{"formula": "MgVI4", "sg": "R-3m", "xc": "rVV10", "remark": "without LO-TO splitting", "top optical phonon [cm⁻¹]": 268}
{"formula": "LiRbSe", "sg": "P4/nmm", "xc": "DFT (PBEsol)", "remark": "without LO-TO splitting", "top optical phonon [cm⁻¹]": 358}
{"formula": "CuPt-ordered AlAs2Ga", "case": "at 1 GPa", "xc": "DFT (PBEsol)", "remark": "without LO-TO splitting", "top optical phonon [cm⁻¹]": 364}
{"formula": "InS4SbZn", "sg": "Imma", "xc": "DFT (PBEsol)", "remark": "without LO-TO splitting", "top optical phonon [cm⁻¹]": 336}
{"formula": "Ra4S3O", "sg": "C2/m", "xc": "DFT (PBEsol)", "remark": "without LO-TO splitting", "top optical phonon [cm⁻¹]": 266}
{"formula": "LaO4Pt", "sg": "P-1", "case": "on the lattice of LaNiO4", "xc": "DFT (PBEsol)", "remark": "without LO-TO splitting", "top optical phonon [cm⁻¹]": 809}
{"formula": "Mn2O4V", "sg": "C2/m", "case": "on the lattice of Zn2VO4", "xc": "MACE-MPA-0 (machine-learned potential)", "remark": "without LO-TO splitting", "top optical phonon [cm⁻¹]": 674}
{"formula": "AsGa4P3", "sg": "P3m1", "case": "+1% biaxial strain in the (11-20) plane", "xc": "r2SCAN meta-GGA", "remark": "without LO-TO splitting", "top optical phonon [cm⁻¹]": 374}
{"formula": "ZrTiTe4", "sg": "P2/m", "case": "-3% uniaxial strain along [001]", "xc": "rVV10", "remark": "without LO-TO splitting", "top optical phonon [cm⁻¹]": 232}
{"formula": "Ca2CuO2Cl", "sg": "R-3m", "xc": "DFT (PBEsol)", "remark": "without LO-TO splitting", "top optical phonon [cm⁻¹]": 646}
{"formula": "AuPdSb", "sg": "P213", "xc": "r2SCAN meta-GGA", "remark": "without LO-TO splitting", "top optical phonon [cm⁻¹]": 191}
{"formula": "Al3O7P", "sg": "R3m", "xc": "PET-OMat-S (machine-learned potential)", "remark": "without LO-TO splitting", "top optical phonon [cm⁻¹]": 1143}
{"formula": "Ga4Sb3P", "sg": "P-43m", "case": "-4.5% uniaxial strain along [111]", "xc": "r2SCAN meta-GGA", "remark": "without LO-TO splitting", "top optical phonon [cm⁻¹]": 337}
{"formula": "SrZrN2", "sg": "R-3m", "xc": "r2SCAN meta-GGA", "remark": "without LO-TO splitting", "top optical phonon [cm⁻¹]": 598}
{"formula": "hcp Cu", "sg": "P63/mmc", "xc": "DFT (PBEsol)", "remark": "without LO-TO splitting", "top optical phonon [cm⁻¹]": 260}
{"formula": "OSc2Sn", "sg": "R-3m", "xc": "DFT (PBEsol)", "remark": "without LO-TO splitting", "top optical phonon [cm⁻¹]": 429}
{"formula": "ReB2-type RuB2", "sg": "P63/mmc", "case": "+2% uniaxial strain along [0001], other dimensions held", "xc": "PET-OMAD-S (machine-learned potential)", "remark": "without LO-TO splitting", "top optical phonon [cm⁻¹]": 705}
{"formula": "NiWO4", "sg": "P2/c", "case": "+1.5% biaxial strain in the (010) plane", "xc": "DFT (PBEsol)", "remark": "not the ground state; without LO-TO splitting", "top optical phonon [cm⁻¹]": 817, "experiment": "unstrained NiWO4 (monoclinic wolframite, P2/c): highest zone-centre phonon = 892 cm⁻¹ (single crystal, 300 K, polarized Raman scattering)"}
{"formula": "In5AsSb4", "sg": "I-4m2", "xc": "r2SCAN meta-GGA", "remark": "without LO-TO splitting", "top optical phonon [cm⁻¹]": 197}
{"formula": "O2Ti", "sg": "P21/c", "xc": "DFT (PBEsol)", "remark": "without LO-TO splitting", "top optical phonon [cm⁻¹]": 1001, "experiment": "O2Ti (rutile, P42/mnm): highest zone-centre phonon = 826 cm⁻¹ (B2g, highest Raman-active mode)"}
{"formula": "Al2NiRu2Ti", "sg": "Cmmm", "case": "on the lattice of TiRu2RhAl2", "xc": "r2SCAN meta-GGA", "remark": "without LO-TO splitting", "top optical phonon [cm⁻¹]": 336}
{"formula": "Mo7Ti", "sg": "P4/mmm", "xc": "EAM (force field)", "remark": "without LO-TO splitting", "top optical phonon [cm⁻¹]": 301}
{"formula": "HfP2Zr3", "sg": "I4mm", "xc": "HSE06 hybrid DFT", "remark": "without LO-TO splitting", "top optical phonon [cm⁻¹]": 345}
{"formula": "Au6GaNb", "sg": "P4/mmm", "xc": "DFT (PBEsol)", "remark": "without LO-TO splitting", "top optical phonon [cm⁻¹]": 160}